indium orthoniobate (InNbO4) (space group F-43m, no. 216), keeping the YNbO4 lattice
functional: PBEsol
remark: without LO-TO splitting
highest zone-center phonon: 874 cm⁻¹
measured: unstrained InNbO4 (P2/c): highest zone-centre phonon = 817 cm⁻¹ (powder, Raman spectroscopy)

Zr3CN2 (space group Immm, no. 71)
functional: LDA
calculated band gap: 0.00 eV

Li3SbSe4 (space group I-42m, no. 121)
functional: r²SCAN
volume: 25.3 Å³ per atom

HCl (space group Cmc21), at 1 GPa
functional: rVV10
volume: 16.5 Å³ per atom
measured: HCl (Cmc21) at ambient pressure: volume = 19.77 Å³/atom (diffraction)

cadmium metastannate (CdSnO3) (space group P21/m, no. 11)
functional: QSGW
calculated band gap: 3.52 eV
measured: CdSnO3 (perovskite): band gap = 3.0 eV

NbTi3Si4 (niobium titanium silicide) (space group Pm, no. 6)
functional: SevenNet-l3i5 (machine-learned potential)
lowest optical phonon at the zone centre (negative if imaginary): 146.0 cm⁻¹

HgAg2GeTe4 (space group I-42m, no. 121)
functional: PBEsol
elastic constant C44: 20.53 GPa
Poisson's ratio (Hill average): 0.367
longitudinal speed of sound in a polycrystal: 3.143 km/s
transverse speed of sound in a polycrystal: 1.442 km/s
elastic Debye temperature: 153.6 K

diindium pentatelluride (In2Te5) (space group I4/m, no. 87)
functional: HSE06
calculated band gap: 1.68 eV

Pt2CdGa (space group P4/mmm)
functional: LAK
volume: 16.8 Å³ per atom

Zn-Nb-Pt compound ZnNbPt2 (space group P4/mmm, no. 123)
functional: PET-OMAD-S (machine-learned potential)
elastic constant C44: 110.1 GPa
Poisson's ratio (Hill average): 0.321
longitudinal speed of sound in a polycrystal: 4.484 km/s
transverse speed of sound in a polycrystal: 2.300 km/s
elastic Debye temperature: 311.5 K

In5GaAs2P4 (space group C2)
functional: PBEsol
remark: without LO-TO splitting
highest zone-center phonon: 340 cm⁻¹

zirconium(IV) telluride (ZrTe2) (space group R-3m, no. 166), +0.5% isotropic strain within the (0001) plane
functional: r2SCAN+D3(BJ)
volume: 32.2 Å³ per atom

PbCaSSe (space group R3m, no. 160)
functional: MN12-SX
calculated smallest direct gap: 2.451 eV

MgAg2SbS4 (space group I-42m), on the lattice of MgCu2SbS4
functional: LDA
calculated band gap: 0.00 eV

Ta-Ti-Ru compound Ta2Ti2Ru (space group I4/mmm, no. 139)
functional: r²SCAN
density of states within about 0.2 eV of the Fermi level: 1.232 states/eV per atom
shear modulus (Hill average): 70.19 GPa
Young's modulus (Hill average): 185.9 GPa
elastic constant C11: 266.7 GPa
elastic constant C12: 160.8 GPa
elastic constant C13: 141.7 GPa

BiAsTa2O8 (space group P-1, no. 2)
functional: r²SCAN
static dielectric constant: 25.2

Al3GaSb3As (space group Pm, no. 6)
functional: LDA
hole mass (harmonic mean over directions): 0.130 m_e
shear modulus (Hill average): 33.00 GPa
Young's modulus (Hill average): 83.72 GPa
Poisson's ratio (Hill average): 0.269
Vickers hardness (empirical estimate): 4.983 GPa

aluminum orthoniobate (AlNbO4) (space group I41md, no. 109)
functional: HSE12s
remark: without LO-TO splitting
highest zone-center phonon: 904 cm⁻¹

SrTaO2 (strontium tantalum oxide) (space group C2/m, no. 12)
functional: rMGGAC
density of states within about 0.4 eV of the Fermi level: 0.490 states/eV per atom

TbY2AuZn2 (space group P-3m1)
functional: PBEsol
density: 8.338 g/cm³
mean distance to the nearest neighbour: 2.996 Å
lattice constant a: 4.999 Å
lattice constant c: 6.115 Å
mean distance from Y to its 8 nearest neighbours: 3.072 Å
mean distance from Tb to its 8 nearest neighbours: 3.037 Å

RbCrF6 (space group R-3), -1.2% biaxial strain in the (0001) plane
functional: HSE06
volume: 16.2 Å³ per atom

MAX-phase GaTa2C, -1.2% isotropic strain within the (0001) plane
functional: r²SCAN
lattice constant a: 3.069 Å
lattice constant c: 13.71 Å
density: 13.17 g/cm³
mean distance to the nearest neighbour: 2.329 Å
shortest distance from Ta to its first shell of neighbours: 2.170 Å
longest distance from Ta to its first shell of neighbours: 2.170 Å
measured: unstrained GaTa2C (P63/mmc): a = 3.104, c = 13.57 Å (cell quoted from ICSD 617926), density = 13.05 g/cm³ (theoretical density from lattice parameters)

CdHfN2 (cadmium hafnium nitride) (space group P3m1, no. 156)
functional: PBEsol
bulk modulus: 180 GPa

Sn2HfS2Se4 (space group P3m1, no. 156)
functional: r2SCAN+rVV10
remark: without LO-TO splitting
highest zone-center phonon: 328 cm⁻¹